First-principles data

With HSE06, we obtain for Ga3Al3N5P (Cm) a calculated widest band gap in the vicinity of the Fermi level of 0.919 eV and a calculated gap between the highest occupied and lowest unoccupied levels of 0.919 eV. With HSE06+D3(BJ), we obtain for the neutral point defect Ga_In (site 3 of 3) in InGaSeTe (P3m1) (36-atom cell) a calculated widest band gap in the vicinity of the Fermi level of 0.625 eV and a calculated gap between the highest occupied and lowest unoccupied levels of 0.625 eV. Calculations on a neutral Fr vacancy in FrPbF3 (R3c) (30-atom cell) with PBEsol (remark: doubtful: the moment doesn't fit the electron count, so bands are partly filled on this k-mesh) yield a calculated widest band gap in the vicinity of the Fermi level of 2.650 eV and a calculated gap between the highest occupied and lowest unoccupied levels of 0.000 eV. Calculations on the point defect Zr_In in ScZn3InO6 (R3m) (1 in 4) with HSE06 yield a calculated widest band gap in the vicinity of the Fermi level of 2.736 eV and a calculated gap between the highest occupied and lowest unoccupied levels of 0.000 eV. With HSE06, we obtain for the point defect Se_Cu (site 2 of 2) in BaCu3O4 (Cmmm) (1 in 12) (remark: doubtful) a calculated widest band gap in the vicinity of the Fermi level of 1.940 eV, a calculated gap between the highest occupied and lowest unoccupied levels of 1.940 eV, a total magnetic moment per cell of 3 μ_B and a maximum local spin moment of 0.663 μ_B. With HSE06, we obtain for the point defect Nb_Li in ferroelectric lithium tantalate (R3c) (1 in 8) a calculated widest band gap in the vicinity of the Fermi level of 3.241 eV, a calculated gap between the highest occupied and lowest unoccupied levels of 1.091 eV, a total magnetic moment per cell of 2 μ_B and a maximum local spin moment of 1.156 μ_B. In the lab, undoped LiTaO3 (R3c) shows an optical gap of 4.64 eV (single crystal, optical absorption). With r2SCAN, we obtain for ZnAlAsSe (R3m) a calculated widest band gap in the vicinity of the Fermi level of 2.003 eV and a calculated gap between the highest occupied and lowest unoccupied levels of 2.003 eV. With rMS-RPBEl, we obtain for Sn7ZnO8 (Amm2) a calculated widest band gap in the vicinity of the Fermi level of 0.654 eV and a calculated gap between the highest occupied and lowest unoccupied levels of 0.654 eV. Calculations on the point defect N_P (site 3 of 3) in In5AlP3As3 (P1) (1 in 6) with HSE06 yield a calculated widest band gap in the vicinity of the Fermi level of 0.487 eV and a calculated gap between the highest occupied and lowest unoccupied levels of 0.487 eV. With MN12-SX, we obtain for Cs substituting for Rb (next to 1 S and 5 Se) in Rb2Sb2SSe3 (P1) (1 in 8) a calculated widest band gap in the vicinity of the Fermi level of 1.893 eV and a calculated gap between the highest occupied and lowest unoccupied levels of 1.893 eV. Calculations on the neutral point defect Se_Sn in Pb3SnSSe3 (P1) (32-atom cell) with DD-r2SCANH (remark: doubtful: the cells may differ in a second way, such as a distortion that only some of them made, so their differences needn't come from the stated change) yield a calculated widest band gap in the vicinity of the Fermi level of 0.724 eV and a calculated gap between the highest occupied and lowest unoccupied levels of 0.724 eV. Calculations on the point defect Al_Ta in wolframite-type gallium tantalate (1 in 4) with HSE06 yield a calculated widest band gap in the vicinity of the Fermi level of 2.977 eV, a calculated gap between the highest occupied and lowest unoccupied levels of 1.952 eV, a total magnetic moment per cell of 2 μ_B and a maximum local spin moment of 0.703 μ_B. Experimentally, undoped GaTaO4 (P2/c) has a band gap of 4.61 eV (powder, diffuse reflectance). Calculations on the neutral point defect Mg_Pb (site 1 of 2) in MgPb4Se5 (C2/m) (30-atom cell) with r2SCAN0 yield a calculated widest band gap in the vicinity of the Fermi level of 1.970 eV and a calculated gap between the highest occupied and lowest unoccupied levels of 1.970 eV. With r2SCAN, we obtain for a neutral Al vacancy (site 6 of 6) in Al6PAs3Sb2 (P3m1) (48-atom cell) a calculated widest band gap in the vicinity of the Fermi level of 0.323 eV and a calculated gap between the highest occupied and lowest unoccupied levels of 0.000 eV. Calculations on Sb substituting for Si in Na4MgSi2Se6 (C2) (1 in 4) with rVV10 yield a calculated widest band gap in the vicinity of the Fermi level of 1.145 eV and a calculated gap between the highest occupied and lowest unoccupied levels of 0.000 eV. Experiment gives undoped Na4MgSi2Se6 (C2) a band gap of 2.85 eV (UV-vis-NIR diffuse reflectance). Calculations on a neutral Ba vacancy (site 2 of 2) in Ba3Ti2PbO9 (P-3m1) (30-atom cell) with DD-PBE0 (remark: doubtful: a hybrid seldom loses a moment, so this one has probably kept a false state from its start) yield a calculated widest band gap in the vicinity of the Fermi level of 2.218 eV, a calculated gap between the highest occupied and lowest unoccupied levels of 0.000 eV, a total magnetic moment per cell of 0.000 μ_B and a maximum local spin moment of 0.201 μ_B.